Compound, Space group, System, observed, Functional, Remark, Result
rock salt VC, -, -, "shear modulus = 159 GPa, Young's modulus = 430 GPa (cubic)", DFT-r2SCAN, -, D(E) averaged from about 0.2 eV below to about 0.2 eV above EF 0.543 states/eV per atom; mean carrier speed at the Fermi energy 4.879 10⁵ m/s; G_VRH 228.7 GPa; aggregate Young's modulus Y (VRH) 554.8 GPa; elastic modulus C11 665.4 GPa; elastic modulus C12 150.0 GPa
ZnCdSi2O6, #146, "+3% strain along [1-100], no Poisson relaxation", -, PET-OMAD-S (machine-learned potential), -, "E_strained − E_unstrained 9.399 meV/atom; uniaxial stress (+ tensile, − compressive) 9.947 GPa"
hcp La, P63/mmc, -0.8% biaxial strain in the (0001) plane, -, DFT-PBEsol, -, lowest ω_opt(Γ) (< 0 if imaginary) 30.47 cm^-1
BiSbTe3, #160, "(0001) biaxial strain, ε∥ = -2.25%, ε⊥ = 0", "unstrained BiSbTe3 (alloy, R-3m): highest zone-centre phonon = 155.5 cm⁻¹ (Raman)", CHGNet 0.3.0+D3(BJ) (machine-learned potential), without LO-TO splitting, highest-frequency Γ mode without LO–TO splitting 144 cm^-1
PdCo2, #140, -, -, PET-OMat-S (machine-learned potential), -, formation energy 0.42 eV per atom
Al2YLuO6, #44, cell parameters taken from LaYAl2O6, -, DFT-PBE, -, lowest ω_opt(Γ) (< 0 if imaginary) 43.36 cm^-1
Pt2Si, #194, at 3 GPa, Pt2Si (I4/mmm) at ambient pressure: volume = 15.49 Å³/atom (diffraction), DFT-PBE, -, mean atomic volume 14.9 A^3/atom
MoW3S3Se5, #156, -1% uniaxial deformation along [11-20], -, DFT-PBE, -, calculated minimum direct band gap 1.292 eV
YGa2AlN4, Pm, -, -, DFT-PBEsol, -, calculated VBM–CBM gap 1.29 eV
Ir4GeSi3, #6, -, -, PET-OMat-S (machine-learned potential), without LO-TO splitting, highest-frequency Γ mode without LO–TO splitting 411 cm^-1
TaGaO4, #36, +1% equibiaxial strain in (010), -, PET-OMat-S (machine-learned potential), -, E_strained − E_unstrained 1.371 meV/atom; mean in-plane normal stress in the tension-positive convention 1.669 GPa
Hf7ZrSi8, #47, -, -, PET-MAD-S 1.6 (machine-learned potential), without LO-TO splitting, highest-frequency Γ mode without LO–TO splitting 342 cm^-1